When orthorhombic IrGe [Pnma] (at 9 GPa) is calculated with DFT (r2SCAN), the lattice constant a is 5.568 Å, the unit cell dimension b is 3.434 Å, the lattice constant c is 6.259 Å, the mass density is 14.70 g/cm³, the average nearest-neighbor distance ⟨d$_{NN}$⟩ is 2.464 Å and the smallest first-neighbour distance of germanium is 2.464 Å. Experiment gives IrGe (Pnma) a = 5.6, b = 3.494, c = 6.287 Å (295 K, powder X-ray diffraction, on the paper's own axes).
When rhombohedral GaY$_2$Sc$_2$N$_5$ [R$\bar{3}$m] is calculated with PBEsol0, the elastic modulus C$_{33}$ is 420.2 GPa, the elastic modulus C$_{44}$ is 112.7 GPa, the ν$_{VRH}$ is 0.276, the longitudinal sound speed in the polycrystalline material is 7.882 km/s, the transverse wave speed c$_T$ in a polycrystalline solid is 4.386 km/s and the elastic-constant Debye temperature T$_D$ is 636.8 K.
When cubic MnMo$_2$Zr [F$\bar{4}$3m] (with the lattice vectors of TiMo$_2$Mn) is calculated with DFT (r2SCAN), the net magnetization is 0.16 μ_B/atom.
We ran hybrid DFT (HSE06) on monoclinic Na$_2$Te$_5$ [C2/m] and found that its cell volume per atom is 34.0 Å3/atom.
We ran DFT (r2SCAN) on tetragonal Fe$_2$NbZr$_3$ [P4/mmm] (with the lattice vectors of Ti$_3$NbFe$_2$) and found that its DOS near E$_F$ (about ±0.2 eV) is 0.525 states/eV per atom, its isotropic shear modulus μ (Hill approximation) is 76.44 GPa, its Hill Young's modulus E$_H$ is 210.3 GPa, its elastic modulus C$_{11}$ is 445.0 GPa, its elastic modulus C$_{12}$ is 202.6 GPa and its elastic modulus C$_{13}$ is 239.2 GPa.
When tetragonal Ta$_2$LaSi$_2$ [I4/mmm] is calculated with PET-OMAD-S (machine-learned potential), the elastic modulus C$_{11}$ is 143.9 GPa, the elastic modulus C$_{12}$ is 157.1 GPa, the elastic modulus C$_{13}$ is 78.88 GPa, the elastic modulus C$_{33}$ is 213.9 GPa and the elastic modulus C$_{44}$ is 96.54 GPa.
We ran PET-OMat-S (machine-learned potential) on hexagonal Cu$_6$GdLaCa [P6/mmm] and found that its cell volume per atom is 19.8 Å3/atom.
We ran DFT (PBEsol) on rhombohedral Sr$_2$AsCl [R$\bar{3}$m] (remark: without LO-TO splitting) and found that its highest phonon wavenumber at q = 0 (without LO–TO splitting) is 165 cm^-1.
We ran DFT-LDA on CoPd3 [R-3m] (at 15 GPa) (remark: doubtful: differences from other cells or methods may come from unequal k-meshes, smearings or other settings) and found that its magnetocrystalline anisotropy K per atom (K > 0 for an easy axis) is 0.142 meV/atom and its uniaxial magnetocrystalline anisotropy constant K$_u$ (positive for easy axis) is 1.814 MJ/m³. As measured, Co0.25Pd0.75 (alloy, Fm-3m) has a magnetic anisotropy constant of 0.07 MJ/m³ (perpendicular film anisotropy Ku = MsHk/2, 50 nm sputtered film on MgO seed, nominal composition, approximate).
When hexagonal Na$_3$Ba$_3$As$_2$Bi [P$\bar{6}$2m] (at 3 GPa) is calculated with BEEF-vdW, the m$_e$* is 0.23 mₑ.
We ran DFT (r2SCAN) on MnFe4Pd4Ni [P4mm] and found that its net magnetization is 1.82 μ_B/atom.
We ran rVV10 on C8H16N2O8S2 [P-1] (at 2 GPa) and found that its theoretical bandgap is 2.96 eV.
When monoclinic HgZn$_2$P$_6$F$_6$ [C2/m] is calculated with vdW-DF-C09, the bulk modulus B is 56 GPa.
We ran DFT (r2SCAN) on hexagonal Hg$_3$Ru$_2$Y [P6/mmm] (with the lattice vectors of YRu$_2$Zn$_3$) and found that its net magnetization is 0.27 μ_B/atom.
When triclinic AlGaMgSe$_3$Te [P1] is calculated with MS2, the theoretical E$_g$^dir is 2.599 eV.
We ran rev-vdW-DF2 on cubic SnIn$_4$Se$_4$ [Pa$\bar{3}$] and found that its harmonic mean of the directional hole effective masses is 0.279 mₑ.
When layered perovskite MnK$_2$F$_4$ is calculated with DFT (PBEsol), the net magnetization is 0.71 μ_B/atom.
When Ag2CuSn [P3m1] is calculated with DFT (r2SCAN) (remark: doubtful), the average band velocity magnitude at E$_F$ is 9.513 10⁵ m/s.
When Mg2Cd2ZnO5 [Cm] is calculated with DFT (r2SCAN), the m$_e$* is 0.24 mₑ.
When orthorhombic Al$_2$Ir$_2$Fe$_2$MnTi [Fmm2] is calculated with DFT (PBEsol), the mass density is 10.71 g/cm³, the average nearest-neighbor distance ⟨d$_{NN}$⟩ is 2.523 Å, the lattice constant a is 8.292 Å, the unit cell dimension b is 8.293 Å and the lattice constant c is 11.78 Å.
We ran OFR2 on zinc-blende Si$_{0.5}$Ge$_{0.5}$ and found that its theoretical E$_g$^dir is 1.940 eV.
We ran HSEsol on cubic Au [Fm$\bar{3}$m] ([110] axis strained uniaxially by -2.4%) and found that its theoretical bandgap is 0.00 eV. Measurements on unstrained Au (Fm-3m) find a band gap of 0 eV (a metal, no gap).
We ran DFT (PBEsol) on NaCl-type CdSe and found that its DOS near E$_F$ (about ±0.2 eV) is 0.312 states/eV per atom and its average band velocity magnitude at E$_F$ is 4.260 10⁵ m/s.
When Hf2MnCo3 [R-3m] (-0.5% biaxial strain in the (0001) plane) is calculated with hybrid DFT (HSE06), the DOS near E$_F$ (about ±0.2 eV) is 0.421 states/eV per atom, the spin polarisation near the Fermi level is -11.17 % and the largest local spin magnetic moment μ$_{spin}$ is 3.219 Bohr magnetons.
We ran DD-RSH-CAM on triclinic C$_{14}$H$_8$Fe$_2$N$_6$O$_4$S$_4$ [P$\bar{1}$] (at 2 GPa) and found that its theoretical bandgap is 4.19 eV.
We ran rev-vdW-DF2 on TiSe3 [Cmcm] (on the lattice of TiS3) and found that its DOS near E$_F$ (about ±0.2 eV) is 0.280 states/eV per atom.
When hexagonal NbSc$_2$B$_6$ [P6/mmm] (applied [11$\bar{2}$0]–[1$\bar{1}$00] shear of +1.8%) is calculated with hybrid DFT (HSE06), the theoretical bandgap is 0.00 eV.
When NiAl2 [C2/m] is calculated with DFT-LDA, the DOS near E$_F$ (about ±0.2 eV) is 0.407 states/eV per atom.
When MnFe2Pt2Ni5 [P4/mmm] (-0.5% uniaxial strain along [100]) is calculated with CHGNet 0.3.0 (machine-learned potential), the cell volume per atom is 12.3 Å3/atom.
We ran DFT (PBEsol) on cubic AlNiCoNb [F$\bar{4}$3m] and found that its E$_f$ is -0.42 eV atom⁻¹.
We ran PBE+U on orthorhombic WCo$_6$Sr$_4$O$_{16}$ [Fmm2] and found that its lattice constant a is 13.83 Å, its unit cell dimension b is 13.84 Å and its lattice constant c is 9.804 Å.
We ran hybrid DFT (HSE06) on tetragonal NbSrNO$_2$ [P4/mmm] and found that its theoretical bandgap is 1.03 eV. As measured, NbSrNO2 (perovskite, I4/mcm) has a band gap of 1.8 eV (powder, UV-vis diffuse reflectance spectroscopy).